PBEsol gives a (112̄0)-oriented surface of hexagonal ScGa₃C₃ (space group No. 187) (3.4 Å film) a workfunction of 3.9 eV.
LDA gives the (110) surface of RuCoNiAl (space group F-43m) (8.1 Å film) (remark: doubtful) a workfunction of 5.0 eV.
PBE gives a (100)-oriented surface of orthorhombic PtNiGeSi (space group No. 31) (3.6 Å film) a workfunction of 4.8 eV.
PBEsol gives a (010)-oriented surface of orthorhombic HfRuTiN₃ (space group No. 44) (4.1 Å film) a workfunction of 3.7 eV.
rVV10 predicts that the (100) surface of Cu2Sb-type MnAlGe (space group P4/nmm) (3.8 Å film) has a workfunction of 4.6 eV.
PBE+D3(BJ) gives a sheet of MnGaAlSe4 (space group R3m) (2 layers) (remark: doubtful) a workfunction of 3.7 eV.
r2SCAN gives the (11-20) surface of NiAl (space group R-3m) (6.8 Å film) a workfunction of 4.4 eV. When NiAl (CsCl structure (B2), Pm-3m) is measured, the work function is 4.81 eV ((110) face, photoemission low-energy cutoff).
PBEsol gives a (100)-oriented surface of tetragonal WPt₃ (space group No. 139) (9.8 Å film) a workfunction of 5.5 eV.